We ran AM05 on EuIrGe₃ in I4mm and found that its a-axis lattice constant is 4.381 Å and its c is 9.985 Å. Measurements on it find a = 4.43, c = 10.041 Å (tetragonal BaNiSn3-type, powder XRD).
When scheelite-type SrMoO₄ in I4₁/a is calculated with RPBE, the a-axis lattice constant is 5.545 Å and the c is 12.484 Å. In experiments on SrMoO4 (I41/a), a = 5.411, c = 12.056 Å (diffraction).
When Tm₂CdS₄ in Fd3̄m is calculated with HSE06 hybrid DFT, the a-axis lattice constant is 11.130 Å. As measured, it has a = 11.085 Å (experimental value from ICSD).
We ran HSE06+D3 on LiCuVO4 in Imma and found that its a-axis lattice constant is 5.594 Å, its b-axis lattice constant is 5.717 Å and its c is 8.605 Å. As measured, it has a = 5.645, b = 5.8, c = 8.747 Å (X-ray diffraction, on the paper's own axes).
We ran revPBE+D3 on Ni2NbSn in Fm-3m and found that its a-axis lattice constant is 6.097 Å. Measurements on it find a = 6.157 Å (experimental value quoted from Waki et al.).
When CsYCdSe₃ in Cmcm is calculated with vdW-DF3-opt2, the a-axis lattice constant is 4.241 Å, the b-axis lattice constant is 15.768 Å and the c is 11.042 Å. In the lab, it shows a = 4.239, b = 15.819, c = 11.064 Å (153 K, diffraction, on the paper's own axes).
When WOCl₄ in I4 is calculated with HSEsol, the a-axis lattice constant is 8.928 Å and the c is 3.902 Å. In the lab, it shows a = 8.48, c = 3.995 Å (crystal structure determination).
We ran DFT (PBE) on AlB2-type TaB₂ and found that its a-axis lattice constant is 3.101 Å and its c is 3.323 Å. Measurements on TaB2 (P6/mmm) find a = 3.078 Å (hexagonal).
When Rh₂VSn in I4/mmm is calculated with vdW-DF3-opt2, the a-axis lattice constant is 4.045 Å and the c is 7.365 Å. Experiment gives it a = 4.062, c = 7.291 Å (tetragonally distorted Heusler).
When chalcopyrite AgFeSe₂ in I4̄2d is calculated with vdW-DF-cx, the a-axis lattice constant is 5.851 Å and the c is 10.761 Å.
We ran SCAN on CaC₂ in I4/mmm and found that its a-axis lattice constant is 3.852 Å and its c is 6.378 Å. In the lab, it shows a = 3.88, c = 6.38 Å (C11).
When 1T-ZrS₂ in P3̄m1 is calculated with DFT (PBEsol), the a-axis lattice constant is 3.628 Å and the c is 5.886 Å. As measured, it has a = 3.662, c = 5.813 Å (octahedral coordination).
We ran PBE+D3 on BiCdO₂Cl in P2₁/m and found that its a-axis lattice constant is 6.094 Å, its b-axis lattice constant is 4.190 Å, its c is 7.595 Å and its unit-cell angle β is 100.64 °. In experiments on it, a = 7.588, b = 4.14, c = 6.059 Å (293 K, powder X-ray diffraction, on the paper's own axes).
We ran r2SCAN meta-GGA on Tl2Hg3Te4 in C2/c and found that its a-axis lattice constant is 13.034 Å, its b-axis lattice constant is 7.421 Å, its c is 14.250 Å and its unit-cell angle β is 117.24 °.
We ran HSE06+D3 on KFeO2 in Pbca and found that its a-axis lattice constant is 5.543 Å, its b-axis lattice constant is 11.118 Å and its c is 15.783 Å. In the lab, it shows a = 5.6, b = 11.26, c = 15.941 Å (320 K, neutron powder diffraction, on the paper's own axes).
When lacunar spinel AlV₄S₈ in F4̄3m is calculated with r2SCAN+D4, the a-axis lattice constant is 9.657 Å. As measured, it has a = 9.688 Å (single crystal, single-crystal X-ray diffraction).
We ran DFT-LDA on NbMn2 in P63/mmc and found that its a-axis lattice constant is 4.714 Å and its c is 7.735 Å. Experiment gives it a = 4.87, c = 7.97 Å (C14).
When rock-salt LiI is calculated with vdW-DF3-opt2, the a-axis lattice constant is 5.934 Å. When it is measured, a = 6.023 Å (NaCl structure, 298 K).
We ran rev-vdW-DF2 on hexagonal close-packed Tl and found that its a-axis lattice constant is 3.529 Å and its c is 5.575 Å. In the lab, Tl (P63/mmc) shows a = 3.46 Å (hex).
When SbF₃ in Ama2 is calculated with OFR2, the a-axis lattice constant is 7.147 Å, the b-axis lattice constant is 7.374 Å and the c is 4.862 Å. Experimentally, SbF3 (Ama2) has a = 7.26, b = 7.46, c = 4.95 Å (single crystal, single-crystal diffraction, on the paper's own axes).
We ran LAK on Ni₂TiSn in Fm3̄m and found that its a-axis lattice constant is 6.156 Å. When it is measured, a = 6.09 Å (L2_1).
When MoPt2-type VPt₂ is calculated with HSE06 hybrid DFT, the a-axis lattice constant is 2.736 Å, the b-axis lattice constant is 3.849 Å and the c is 8.338 Å. Measurements on it find a = 2.73, b = 3.8, c = 8.323 Å (diffraction, on the paper's own axes).
When C15 HoIr₂ is calculated with OFR2, the a-axis lattice constant is 7.478 Å. When it is measured, a = 7.49 Å (C15 Cu2Mg type).
We ran optB88-vdW on LaNi₁₂B₆ in Cmc2₁ and found that its a-axis lattice constant is 9.620 Å, its b-axis lattice constant is 7.418 Å and its c is 11.103 Å. Experiment gives it a = 9.598, b = 7.414, c = 11.075 Å (diffraction, on the paper's own axes).